Zn4SeTe3 (Amm2, #38)
functional: GGA-PBEsol
lowest ω_opt(Γ) (< 0 if imaginary): 41.92 1/cm

BaHBrCl (Pm, #6), biaxially strained by -0.5% in the (001) plane
functional: r²SCAN
remark: doubtful: the cell may not be fully relaxed
avg. in-plane stress (+ = tension): -0.181 GPa

Cs2P2SO5 (Imm2, #44), biaxially strained by +2% in the (001) plane
functional: GGA-PBEsol
lowest ω_opt(Γ) (< 0 if imaginary): -57.45 1/cm
average electronic part of the relative permittivity: 2.402
zero-frequency electronic refractive index (directional average): 1.550

HHgOF (Pnma, #62)
functional: GGA-PBEsol
atomic volume: 13 Å^3/atom
measured: HHgOF (P212121): volume = 12.59 Å³/atom (diffraction)

A15 Nb3Ge (Pm-3n)
functional: PET-OMat-S (machine-learned potential)
atomic volume: 17 Å^3/atom
measured: volume = 17.25 Å³/atom (diffraction)

lithium peroxide (C2/m, #12), -3.6% strain along the [010] axis, no transverse cell relaxation
functional: PBE0-1/3
calculated bandgap energy: 6.6 eV
measured: unstrained LiO (P63/mmc): optical gap = 3.0 eV (powder, 295 K, UV/Vis diffuse reflectance)

Co3Al2B2 (Cmmm)
functional: r²SCAN
lowest ω_opt(Γ) (< 0 if imaginary): 125.6 1/cm

Ga5As3Sb2 (I-4m2, #119)
functional: r²SCAN
D_calc: 5.405 g cm⁻³
average nearest-neighbor distance: 2.524 Å
lattice constant a: 4.148 Å
unit-cell parameter c: 29.18 Å
mean Ga-site bond distance (CN = 4): 2.537 Å

TiNbMoGe (P4mm, #99)
functional: HSE06
DOS within ~0.2 eV of EF: 0.545 states/eV per atom
average electron speed at the Fermi level: 4.063 10⁵ m/s
Hill-averaged shear modulus GH: 89.21 GPa
E_VRH: 231.6 GPa
elastic stiffness coefficient c11: 283.1 GPa
elastic stiffness coefficient c12: 155.4 GPa

Tl2CuSbS4 (I-42m, #121)
functional: WC
E_f: -0.1 eV per atom

TiHfO4 (I41/a, #88), cell parameters taken from TiGeO4
functional: DD-r2SCANH
calculated direct band gap: 6.031 eV

BaZrF6 (Cmme), +3% biaxial strain in the (001) plane
functional: TPSS
calculated direct band gap: 6.702 eV

Heusler Co2MnSb (Fm-3m), at 3 GPa
functional: PBEsol+DMFT
largest paramagnetic-state d-shell local moment at long times: 3.572 μ_B
max. d-shell μ_inst: 3.711 μ_B

beta-tellurium trioxide, ε_[0001] = +3%, uniaxial
functional: LDA
calculated bandgap energy: 1.3 eV
measured: unstrained TeO3 (VF3-type rhombohedral (phase I, beta-TeO3), R-3c): band gap = 3.25 eV (powder)

YHTeSe (Pm, #6)
functional: r2SCAN+D3(BJ)
atomic volume: 27 Å^3/atom

PbBi2TiO6 (R3, #146)
functional: MACE-MPA-0 (machine-learned potential)
Hill-averaged shear modulus GH: 6.98 GPa
E_VRH: 20.19 GPa
elastic stiffness coefficient c11: 110.7 GPa
elastic stiffness coefficient c12: 100.4 GPa
elastic stiffness coefficient c13: 38.48 GPa
elastic stiffness coefficient c33: 63.52 GPa

TaOsFeZn (Imm2, #44)
functional: HISS
remark: doubtful
atomic volume: 15 Å^3/atom

TaV2MoP4 (Pmm2)
functional: GGA-PBEsol
ΘD (elastic): 575.5 K

Hg3As2I2 (C2/m), at 2 GPa
functional: LDA
atomic volume: 27 Å^3/atom

Cd4ZnSeTe4 (I-4m2, #119), -2.25% (001) biaxial strain, out-of-plane dimension fixed
functional: HSE06
calculated bandgap energy: 1.6 eV

CdPtSn2O6 (Cmmm, #65), ε_[001] = +1.5%, uniaxial
functional: r²SCAN
atomic volume: 13 Å^3/atom

NbFeNiGa (I-4m2, #119)
functional: HSE06
DOS within ~0.4 eV of EF: 0.326 states/eV per atom
spin polarization around the Fermi energy: -23.27 %
max. atomic spin moment ms: 2.116 μ_B

SmIr2Sn2 (I4/mmm, #139)
functional: r²SCAN
calculated bandgap energy: 0.0 eV

CoPtW2P4 (P-3m1, #164)
functional: GGA-PBEsol
E_f: -0.5 eV per atom